DFT results

| Compound | Symmetry | Case | Theory | Calculated largest gap near EF [eV] | Calculated E_LUMO − E_HOMO [eV] | expt. |
|---|---|---|---|---|---|---|
| InGaAlP3 | P3m1, trigonal | Ge substituting for In, 1 in 4 | r²SCAN+D3(BJ) | 1.210 | 0.000 | - |
| CuAu-ordered Ga2PAs | P-4m2, tetragonal | - | PBE0@PBE | 2.500 | 2.500 | Ga2PAs (alloy, F-43m): band gap = 2.0 eV (300 K) |
| WMoSe2Te2 | P-6m2 | - | LDA | 0.467 | 0.467 | - |
| zinc-blende AlP | F-43m, cubic | S substituting for P, 1 in 16 | PBE | 1.485 | 0.000 | undoped AlP (F-43m): band gap = 2.5 eV (0 K) |
| Cu2GaAlO4 | P-3m1, trigonal | under -1.2% of biaxial strain in the (0001) plane | HSE06 | 3.012 | 3.012 | unstrained CuAl0.5Ga0.5O2 (alloy, R-3m): band gap = 2.84 eV (optical absorption) |
| PbAl2SnO6 | R3 | - | HSE06@PBE | 2.421 | 2.421 | - |
| CdSn2O3 | C2/m | - | PBE+D3 | 1.224 | 1.224 | - |
| HfZrPtS6 | - | neutral S antisite on the Pt site in a sheet, 36-atom cell | HSE06@PBE | 2.233 | 2.233 | - |
| chalcopyrite-type ZnGeP2 | - | neutral Ge antisite on the Zn site, 32-atom cell | LDA | 0.443 | 0.000 | undoped ZnGeP2 (I-42d): band gap = 2.0 eV (single crystal, absorption edge and electroreflectance) |
| BN | P-6m2, hexagonal | neutral B-site vacancy (site 1 of 2), 36-atom cell | r2SCAN | 2.309 | 0.000 | undoped BN (P-6m2): optical gap = 6.04 eV (deep-UV cryogenic micro-photoluminescence of the exciton) |
| Pb2ZrTiO6 | P4mm, tetragonal | N substituting for O (next to 1 Ti and 1 Zr), 16.7% N | PBE | 0.795 | 0.000 | - |
| Sc3InN4 | I4/mmm, tetragonal | neutral In antisite on the Sc site (site 2 of 2), 32-atom cell | HSE06 | 1.664 | 1.664 | - |